| Crystal | Symmetry | experiment | Method | Volume [Å3/atom] |
|---|---|---|---|---|
| monoclinic ZrMo5 | C2/m, No. 12 | - | r2SCAN | 16 |
| trigonal EuMgCdAs2 | P3m1, No. 156 | - | r2SCAN | 25 |
| monoclinic FrOsCl6 | C2/c, No. 15 | - | r2SCAN+rVV10 | 28 |
| HfRuIn5 | P4/mmm | - | r2SCAN | 21 |
| monoclinic La4SnSiTe2 | P2/m, No. 10 | - | r2SCAN+rVV10 | 34 |
| hexagonal Sc3CoGa3Sn2 | P-62m, No. 189 | - | r2SCAN | 19 |
| LaFe2Al8 | Pbam | - | r2SCAN | 17 |
| Mg2Au3Ga2 | C2/m | - | r2SCAN | 19 |
| tetragonal ScFe4B4 | P42/n, No. 86 | - | r2SCAN | 10 |
| tetragonal MnNi9Al2 | P4/mmm, No. 123 | - | r2SCAN | 11 |
| rhombohedral Ra3SrCa2W2O12 | R3, No. 146 | - | r2SCAN | 15 |
| monoclinic C7H4N2O2Se | P21, No. 4 | volume = 12.51 Å³/atom (273 K, diffraction) | r2SCAN+rVV10 | 12 |
| tetragonal ordered Ba0.75Sr0.0625Ca0.1875 | P4/mmm, No. 123 | - | r2SCAN | 62 |
| tetragonal SrNi4Ga2 | I4/mcm, No. 140 | - | r2SCAN | 15 |
| tetragonal K2PtCl6 | I4/m, No. 87 | K2PtCl6 (Fm-3m): volume = 25.77 Å³/atom (295 K, diffraction) | r2SCAN+rVV10 | 25 |
| LiTlBe2Cl6 | C2/c | - | r2SCAN+rVV10 | 24 |
| monoclinic La3NiC4 | C2/m, No. 12 | - | r2SCAN | 17 |
| Na2Sr2MoO6 | C2/m | - | r2SCAN | 16 |
| cubic HfNiPdSn | F-43m, No. 216 | - | r2SCAN | 16 |
| trigonal Fr2PoO3 | P-3, No. 147 | - | r2SCAN+rVV10 | 28 |
| Pt6Zn3Ga | P21/m | - | r2SCAN | 15 |
| rhombohedral RbBrCl2 | R-3m, No. 166 | - | r2SCAN+rVV10 | 29 |
| orthorhombic MgCu14Si | Amm2, No. 38 | - | r2SCAN | 12 |
| orthorhombic Mn5Sb2 | Ibam, No. 72 | - | r2SCAN | 17 |